DFT results

rhombohedral Sn7STe6 in R-3m by r2SCAN -> volume 31.1 Å³ per atom
Li2Pd3Zn in P4/mmm by r2SCAN -> volume 13.3 Å³ per atom
SnGe6Si in I-4 by LDA -> volume 23.2 Å³ per atom
tetragonal CuGa3Bi2Te2 in P-4m2 by PBEsol -> volume 29.2 Å³ per atom
orthorhombic AgAl in Cmme by WC -> volume 16.3 Å³ per atom [experimental value: AgAl (R-3m): volume = 17.18 Å³/atom (diffraction)]
orthorhombic Sr2CdBiSb in Cmc2_1 by PET-OMat-S (machine-learned potential) -> volume 35.3 Å³ per atom
orthorhombic Cd3Zn2Se4Te in Imm2 by SevenNet-l3i5 (machine-learned potential) -> volume 28.3 Å³ per atom
2H-carborundum, -0.5% uniaxial deformation along [11-20] by r2SCAN -> volume 10.3 Å³ per atom [experimental value: unstrained SiC (P63mc): volume = 10.34 Å³/atom (diffraction)]
tetragonal BaPbMo2O8 in I-4 by PBEsol -> volume 15.5 Å³ per atom
trigonal YTi2N3 in P-3m1 by rev-vdW-DF2 -> volume 10.9 Å³ per atom
fluorite-type cobalt disilicide in Fm-3m, (111) biaxial strain, ε = +1% by SCAN+rVV10 -> volume 12.5 Å³ per atom [experimental value: unstrained CoSi2 (Fm-3m): volume = 12.87 Å³/atom (diffraction)]
tetragonal HfTiCu in I4mm, +1.5% uniaxial deformation along [100] by HSE06 -> volume 17.2 Å³ per atom
tetragonal ScRu2GeP in I4mm by r2SCAN -> volume 15.7 Å³ per atom
In2Al2N3P in Cm by HSE06 -> volume 15.0 Å³ per atom
LT-zirconium(IV) molybdate, -2% uniaxial deformation along [001] by r2SCAN -> volume 18.0 Å³ per atom [experimental value: unstrained ZrMo2O8 (Pmn21): volume = 17.87 Å³/atom (diffraction)]
rhombohedral COSe in R3m by PBEsol+D3 (remark: doubtful: it relaxed to a cell whose proportions differ from the given one's by over 8%) -> volume 19.7 Å³ per atom
orthorhombic Ta6Te3S in Amm2 by r2SCAN+D3(BJ) -> volume 21.4 Å³ per atom
triclinic Al2Si2S3O3 in P1 by optB88-vdW -> volume 14.6 Å³ per atom
delafossite ScCuO2 in R-3m by LDA -> volume 12.1 Å³ per atom [experimental value: volume = 12.75 Å³/atom (diffraction)]
triclinic calcium pyrovanadate in P-1 by r2SCAN+rVV10 (remark: doubtful: the cell isn't fully relaxed) -> volume 13.0 Å³ per atom
CdSbO2F in P21/m by r2SCAN+D3(BJ) -> volume 15.3 Å³ per atom
wurtzite zinc(II) sulfide, (10-10) biaxial strain, ε = +1% by PBEsol+D3 -> volume 19.3 Å³ per atom [experimental value: unstrained ZnS (P63mc): volume = 19.81 Å³/atom (diffraction)]
Pb3ZnS4 in Amm2 by MACE-MPA-0 (machine-learned potential) -> volume 26.0 Å³ per atom
hexagonal LiSnN in P6_3mc by vdW-DF3-opt1 -> volume 15.0 Å³ per atom